First-principles data

wurtzite AlSb, (0001) plane strained biaxially by +1.5%, remaining dimensions unchanged / DD-r2SCANH / theoretical direct gap E$_{g}$,dir: 1.524 eV; vs experiment: unstrained AlSb (F-43m): smallest direct gap = 2.22 eV (300 K, optical)
NbIrCo in P63/mmc / LDA (remark: without LO-TO splitting) / highest-frequency Γ mode without LO–TO splitting: 262 cm⁻¹
CoGa2 in P4/mmm, +2% biaxial strain in the (110) plane, other dimensions held / r2SCAN / density of states within about 0.2 eV of the Fermi energy: 0.527 states/eV per atom / ⟨v$_{F}$⟩: 5.344 10⁵ m/s / free-carrier plasma energy averaged over all directions: 5.720 eV / ⟨ρλ⟩ (orientational average): 9.740 10⁻¹⁶ Ω m² / strain energy: 11.70 meV atom⁻¹ / average in-plane normal stress (+ tensile, − compressive): 6.064 GPa
Ag$_{2}$PbBr$_{4}$ in No. 12 / PBEsol (remark: without LO-TO splitting) / highest-frequency Γ mode without LO–TO splitting: 158 cm⁻¹
Lu$_{2}$AsBi in No. 166, cell parameters taken from La$_{2}$AsBi / r2SCAN / density of states within about 0.2 eV of the Fermi energy: 0.087 states/eV per atom
Zr$_{3}$MoRu$_{2}$Si$_{3}$ in No. 38 / PBEsol / compression modulus: 201 GPa
KHCl$_{2}$ in No. 140 / PBEsol (remark: doubtful) / hole eff. mass (directional harmonic avg.): 1.304 m_e
Cs$_{2}$Al$_{2}$P$_{2}$S in No. 12, -2% biaxial strain parallel to (001) / HSE12s+SOC (remark: without LO-TO splitting) / highest-frequency Γ mode without LO–TO splitting: 466 cm⁻¹
InAl2GaO6 in Cm / LDA / theoretical band gap E$_{g}$: 2.70 eV
PdAuPtSn$_{2}$ in No. 156 / PET-OMat-S (machine-learned potential) / softest optical mode frequency at q = 0 (negative if unstable): 45.77 cm⁻¹
CsMgAgS$_{2}$ in No. 67 / PBEsol / theoretical direct gap E$_{g}$,dir: 2.237 eV
ordered Mg$_{0.25}$Zn$_{0.75}$Se$_{0.5}$Te$_{0.5}$ in No. 156 / r2SCAN+D3(BJ)+SOC / mean atomic volume: 26.2 A^3/atom
BeZnSTe in R3m / DD-RSH-CAM / theoretical band gap E$_{g}$: 1.92 eV
ordered Zn$_{0.75}$Hg$_{0.25}$Se in No. 8 / r2SCAN / mass per unit volume: 6.081 g/cc / mean nearest-neighbour (NN) spacing: 2.480 Å / unit-cell parameter a: 15.19 Å / cell length b: 4.075 Å / lattice constant c: 7.089 Å / angle between the a and c axes of the conventional cell: 117.5 deg
MoPt$_{2}$Ni in No. 123 / TPSS / density of states within about 0.2 eV of the Fermi energy: 1.056 states/eV per atom / ⟨v$_{F}$⟩: 3.997 10⁵ m/s
CsVOBr$_{4}$ in No. 5 / r2SCAN+D3(BJ)-ATM (remark: doubtful) / hole eff. mass (directional harmonic avg.): 2.991 m_e
ordered Ga$_{0.75}$Al$_{0.25}$As$_{0.75}$P$_{0.25}$ in No. 160 / PBEsol / softest optical mode frequency at q = 0 (negative if unstable): 51.87 cm⁻¹ / orientation-averaged phonon thermal conductivity at 300 K: 28.08 W/(m K) / phonon thermal conductivity κ$_{ph}$ in the plane normal to c at 300 K: 31.92 W/(m K) / κ$_{l}$,avg (300 K, no isotope scattering): 28.58 W/(m K)
Pb$_{2}$Si$_{3}$ in No. 12 / optB88-vdW / density of states within about 0.2 eV of the Fermi energy: 0.087 states/eV per atom
Ba$_{2}$P in No. 225 / PBEsol / second-order elastic constant C$_{44}$: 6.72 GPa / Poisson's ratio ν$_{H}$ in the Hill approximation: 0.348 / isotropic aggregate V$_{P}$: 3.173 km s⁻¹ / shear sound speed (polycrystalline): 1.530 km s⁻¹ / Debye characteristic temperature from elastic data: 155.3 K
ordered Mg$_{0.2}$Zn$_{0.8}$S$_{0.8}$Se$_{0.2}$ in No. 160 / LDA (remark: doubtful: it includes the strain energy of another functional's geometry) / heat of formation: -0.89 eV per atom
LaAg2Al2 in I4/mmm, +1.5% biaxial strain in the (110) plane / PET-MAD-S 1.6 (machine-learned potential) (remark: doubtful: it relaxed to a cell whose proportions differ from the given one's by over 8%) / strain energy: 3.067 meV atom⁻¹ / average in-plane normal stress (+ tensile, − compressive): 1.606 GPa
ordered WSe$_{1.5}$Te$_{0.5}$ in No. 187 / r2SCAN+D3(BJ) / Hill shear modulus: 38.05 GPa / VRH Young's modulus: 91.26 GPa / second-order elastic constant C$_{11}$: 188.7 GPa / second-order elastic constant C$_{12}$: 37.14 GPa / second-order elastic constant C$_{13}$: 11.05 GPa
Na$_{2}$Li$_{2}$ZrO$_{4}$ in No. 12 / PBEsol / mean atomic volume: 12.0 A^3/atom
SrGaPO in No. 156 / MACE-MPA-0 (machine-learned potential) (remark: without LO-TO splitting) / highest-frequency Γ mode without LO–TO splitting: 502 cm⁻¹
InBPSb in No. 160, uniaxial [0001] strain of -1% / vdW-DF3-opt1 / mean atomic volume: 21.7 A^3/atom
SrYGa$_{2}$ in No. 38 / WC / ⟨v$_{F}$⟩: 2.513 10⁵ m/s
SnO$_{2}$ in No. 12 / LDA / mean atomic volume: 13.8 A^3/atom; vs experiment: SnO2 (P42/mnm): volume = 11.92 Å³/atom (diffraction)
VWCN in No. 156, uniaxial [11$\bar{2}$0] strain of +1.6% / r2SCAN (remark: doubtful) / electron-phonon interaction constant lambda: 0.105 / electron mean free path at 300 K: 17.42 nm
Cd4Se3Te in R3m / r2SCAN / softest optical mode frequency at q = 0 (negative if unstable): 24.64 cm⁻¹
ZrCuSn in P-6m2 / PBEsol (remark: doubtful) / ρ(300 K): 104.3 uOhm cm
WSSe in No. 12 / rVV10 / heat of formation: -0.42 eV per atom
KCdSbI$_{5}$Br in No. 1 / PBEsol / compression modulus: 10 GPa